cubic TiWNi$_4$ [F-43m, #216] was studied in PET-OMat-S (machine-learned potential), where its wavenumber of the lowest-lying optical phonon at the Brillouin zone centre (negative if imaginary) equals 68.74 cm^-1. Within PBEsol, BaSnHf2O6 [P4/mmm] is found to have a density of 8.386 g/cm3, a nearest-neighbor distance averaged over all atoms of 2.226 Å, a lattice constant a of 4.126 Å, a cell parameter along the c axis of 8.246 Å and a ⟨d⟩ from the Sn site to its 12 NNs of 2.907 Å. Within AM05, monoclinic NbWSi$_4$ [C2/m, #12] (-3% biaxial strain in the (001) plane, other dimensions held) is found to have a density of states within about 0.2 eV of the Fermi energy of 0.257 states/eV per atom. Within PBE, In8TeSeS6 [Cm, #8] is found to have a lattice constant a of 10.05 Å, a unit-cell edge length b of 8.168 Å, a cell parameter along the c axis of 11.86 Å, a density of 4.915 g/cm3, a nearest-neighbor distance averaged over all atoms of 2.581 Å and a conventional unit-cell parameter β of 113.9 deg. cubic Cu [Fm-3m, #225] was studied in PW91, where its total DOS at the Fermi energy equals 0.294 states/eV per atom and its Fermi velocity averaged over the Fermi surface equals 11.27 10⁵ m/s. Mg5Se2Te3 [R-3m] was studied in PET-MAD-S 1.6 (machine-learned potential), where its volume equals 23.9 A^3/atom. orthorhombic MnSiN$_2$ [Pna2$_1$, #33] (+1% biaxial strain in the (010) plane) was studied in PBEsol, where its volume equals 10.5 A^3/atom. Experiment gives unstrained MnSiN2 (Pna21) a volume of 10.89 Å³/atom (diffraction). Within MACE-MPA-0 (machine-learned potential), cubic KLaSn$_2$O$_6$ [Fm-3m, #225] is found to have a Voigt–Reuss–Hill shear modulus of 86.15 GPa, a polycrystalline Young's modulus (Hill) of 215.5 GPa, a c$_{11}$ of 281.1 GPa, a c$_{12}$ of 75.72 GPa, a c$_{44}$ of 76.59 GPa and a Poisson's ratio ν$_H$ in the Hill approximation of 0.251. Within revTPSS, theta-TaN [P-6m2, #187] is found to have a volume of 10.8 A^3/atom. Experimentally, it has a volume of 10.78 Å³/atom (diffraction). Within PBE, cubic Ti$_3$Ni$_3$B [Fd-3m, #227] is found to have a maximum atom-resolved spin moment of 0.000 μ_B. Within PBEsol, a 2D form of Hg$_3$AsSe$_4$I (+2% biaxial strain in its plane) is found to have a calculated E$_g$^dir of 1.782 eV. Within PET-OMat-S (machine-learned potential), monoclinic LaAsP$_2$ [C2/m, #12] is found to have a volume of 21.6 A^3/atom. Within PBE, rhombohedral K$_4$NaCl$_5$ [R-3m, #166] (-1.2% biaxial strain in the (0001) plane) is found to have an energy relative to the unstrained structure of 0.816 meV/atom and an average of the two in-plane principal stresses (tension taken as positive) of -0.345 GPa. rhombohedral Cd$_3$SSe$_2$ [R3, #146] (+3% biaxial strain in the (0001) plane) was studied in PET-OMAD-S (machine-learned potential), where its volume equals 27.9 A^3/atom. Within RPBE, trigonal ZrWHf$_2$N$_4$ [P-3m1, #164] (remark: doubtful: it includes the strain energy of another functional's geometry) is found to have a formation energy from the elements of -0.81 eV atom⁻¹. Within PET-OMat-S (machine-learned potential), Ag2ZnGeS4 [I-4, #82] (+1.5% biaxial strain parallel to (001)) is found to have an energy relative to the unstrained structure of 1.784 meV/atom and an average of the two in-plane principal stresses (tension taken as positive) of 0.876 GPa.